First-principles data

compound, space group, case, theory, remark, result, experiment
ZnPdF₆, "R3̄, no. 148", "(112̄0) surface plane, 5.0 Å film", HISS, -, calculated band gap 4.47 eV, -
ThLa₂CaN₄, "I4/mmm, no. 139", "cerium-for-thorium substitution (Ce_Th), 1 in 4", HSE06, doubtful: it includes the strain energy of another functional's geometry, substitution energy 0.28 eV, -
Al₅Pd, "I4/mcm, no. 140", "cadmium-for-aluminum substitution (Cd_Al) (9-fold site), 1 in 40", HSE06, -, substitution energy 0.51 eV, -
chalcopyrite AlCuS₂, "I4̄2d, no. 122", -, r²SCAN, -, lattice constant a 5.292 Å; lattice constant c 10.46 Å, "a = 5.323, c = 10.44 Å (chalcopyrite, 298 K)"
Bi₂Ba₂O₇, "Imma, no. 74", "arsenic-for-bismuth substitution (As_Bi) (site 1 of 2), 1 in 8", r2SCAN+SOC, doubtful: it includes the strain energy of another functional's geometry, substitution energy -1.10 eV, -
MoTaHf₂Si₂, "Pmn2₁, no. 31", "(100) surface plane, 7.0 Å film", r2SCAN+SOC, doubtful: it includes the strain energy of another functional's geometry, surface energy 2.84 J/m², -
RuSi₄P₄, "P1, no. 1", "tin-for-silicon substitution (Sn_Si) (site 2 of 4), 1 in 16", r²SCAN, -, calculated widest gap near the Fermi level 1.613 eV; calculated gap between filled and empty levels 1.613 eV, "undoped RuSi4P4 (P1): optical gap = 1.9 eV (at an unstated temperature, by diffuse reflectance)"
rhombohedral TiBaO₃, -, -, LAK, -, calculated widest gap near the Fermi level 2.862 eV; calculated gap between filled and empty levels 2.862 eV, TiBaO3 (P4mm): band gap = 3.3 eV (n-type)